When AsLaOS2 (No. 14) is calculated with rev-vdW-DF2, the E_f is -1.8 eV/atom.
When CaSnCl4 (C2/m) is calculated with HSE06+D3, the calculated smallest direct gap is 3.90 eV, the calculated energy gap including spin-orbit interaction is 3.71 eV, the volumetric mass density is 2.97 g/cm³ and the decomposition energy (negative if stable) is 61 meV/atom.
When the (010) surface of HfZr5N3 (Cmmm) is calculated with r2SCAN meta-GGA, the r²SCAN adsorption energy E_ads of molecularly adsorbed H2O is -1.17 eV.
We ran r2SCAN meta-GGA on BaPdZn (No. 194) and found that its E_f is -0.5 eV/atom.
When Sc2Mo4Al3C3 (Cmcm) is calculated with r2SCAN meta-GGA, the atomic volume is 14 Å³/atom.
We ran r2SCAN meta-GGA on the (211) surface of cubic BaFeO3 (Pm-3m) and found that its adsorption energy E_ads of H at the r2SCAN level is -1.284 eV, its *CO adsorption energy ΔE from r2SCAN is -0.24 eV and its atomic hydrogen adsorption energy minus CO adsorption energy from the r²SCAN meta-GGA is -1.04 eV.
We ran HSEsol on BeGa16Mg7Se16Te16 (No. 5) and found that its calculated band gap is 2.3 eV.
We ran r2SCAN meta-GGA on AlFe2Pt3 (No. 65) (elements: metals) and found that its minimum site-exchange energy of two unlike atoms is 0.13 eV.
We ran r2SCAN meta-GGA on interstitial S in FeGa (R-3m) and found that its binding energy (BE) of one additional S atom is -2.12 eV, its lattice volume expansion due to a single sulfur interstitial is 23.7 Å³ and its Δμ_tot of the cell upon incorporation of a single S atom is 0.16 μ_B.
We ran r2SCAN, against HSE06's band edges on Hg(Ga) in ordered AgGaSe0.5S1.5 (No. 5) and found that its donor transition level below the conduction band minimum is 1.81 eV, its acceptor level above the VBM is 0.22 eV, its deepest defect level measured from the nearest band edge is 0.22 eV, its defect PL peak position is 1.74 eV and its defect capture barrier E_b (classical) is 7.06 eV.
When AuPdSb2 (No. 164) is calculated with r2SCAN meta-GGA, the E_f is -0.2 eV/atom.
We ran HSE06, as a correction to r2SCAN+rVV10 on the (001) surface of GeS2 (No. 137) and found that its ionization energy I from DFT-HSE06 is 6.37 eV and its E_vac − E_C (HSE06) is 4.02 eV.
When 1T-SSeSn is calculated with r2SCAN+rVV10, the atomic volume is 25 Å³/atom.
We ran r2SCAN+rVV10 on half-Heusler PtSbSc (No. 216) and found that its electron effective mass for density of states calculations is 2.80 m₀, its hole DOS mass is 1.27 m₀, its minimum energy separation to the next conduction band for states near the CBM is 0.79 eV, its minimum directional electron effective mass is 1.06 m₀, its maximum directional electron effective mass is 1.06 m₀ and its abs(E_c↑ − E_c↓) is 0.00 eV.
When CrB-type BNb is calculated with r2SCAN, at 300 K with vibrations, the V(300 K) from r2SCAN with phonon contributions is 11.51 Å³/atom. Measurements on BNb (Cmcm) find a volume of 11.39 Å³/atom (diffraction).
When the (01-15) surface of AgSbTe2 (R-3m) is calculated with DFT (PBEsol), the surface energy per unit area is 0.3 J m⁻².
When Ca5MnO6 (No. 12) is calculated with r2SCAN meta-GGA, the elongation of the Wulff polyhedron is 1.01, the flatness of the crystal's equilibrium form is 1, the area fraction of the dominant facet family in the Wulff shape is 67 %, the Wulff-averaged surface energy is 0.75 J m⁻², the nanoparticle formation energy (size 5 nm) is -2.882 eV/atom and the sphericity Ψ of the equilibrium particle shape is 0.81.
We ran r2SCAN meta-GGA on the (103) surface of ordered Ba0.875Sr0.125WO4 (No. 82) and found that its surface energy per unit area is 0.6 J m⁻².
We ran r2SCAN meta-GGA on CSnV2 MAX phase and found that its calculated band gap is 0.0 eV.
When GaITe (No. 58) is calculated with r2SCAN+rVV10, the volumetric mass density is 5.18 g/cm³, the decomposition energy (negative if stable) is -29 meV/atom and the crystal binding energy relative to isolated atoms is 2.81 eV/atom. Experimentally, GaITe (phase not stated) has a density of 4.75 g/cm³.
When the (20-1) surface of realgar (As4S4) (No. 14) is calculated with r2SCAN+rVV10, the surface energy per unit area is 0.2 J m⁻².
We ran r2SCAN meta-GGA on the (10-12) surface of NSb3Zr5 (No. 193) and found that its workfunction is 3.6 eV.
We ran r2SCAN+U+rVV10 on GeMnO4Zn (No. 62) and found that its net magnetic moment μ is 0.0 Bohr magnetons per atom.
We ran r2SCAN meta-GGA on NaAlSiO4 (P213) and found that its E_f is -3.0 eV/atom. Measurements on NaAlSiO4 (nepheline, P63) find a formation enthalpy of -2092.1 kJ/mol (298 K, from the elements, adjusted for consistency with phase equilibria).
When F6Mn2Sr (No. 62) is calculated with r2SCAN+U+rVV10, the bulk modulus B_0 is 80 GPa.
We ran r2SCAN meta-GGA on C2NbTi2 (No. 15) and found that its shear modulus μ is 129 GPa and its Young's modulus E is 317 GPa.
We ran r2SCAN meta-GGA on BaF8PbSr2 (No. 139) and found that its net magnetic moment μ is 0.0 Bohr magnetons per atom.
We ran a search for hops corrected in HSE06 (with a learned potential, which alone relaxed some or all structures) on BaF6Mg2 (No. 123) and found that its V_F hopping barrier E_mig for the easiest percolating pathway at the HSE06 level is 0.20 eV.
When W as a dilute alloying solute in C2SiV4 (No. 63) is calculated with DFT (PBEsol), the E_sol(W) is 0.20 eV, the tungsten solution energy E_sol at saturation is 0.20 eV and the W impurity relaxation volume Ω_rel is 2.2 Å³.
We ran r2SCAN meta-GGA on a dilute Sb solute in Ti2CN (R-3m) and found that its E_sol(Sb) is 5.57 eV, its antimony solution energy E_sol at saturation is 5.57 eV and its Sb impurity relaxation volume Ω_rel is 6.9 Å³.
We ran r2SCAN meta-GGA on Cu2GaTe3 (No. 44) and found that its net magnetic moment μ is 0.0 Bohr magnetons per atom.
We ran r2SCAN meta-GGA on C2TaTh (No. 166) and found that its volumetric mass density is 12.60 g/cm³, its decomposition energy (negative if stable) is 118 meV/atom, its crystal binding energy relative to isolated atoms is 7.76 eV/atom and its total density of states (TDOS) at E_F is 0.33 per eV per atom.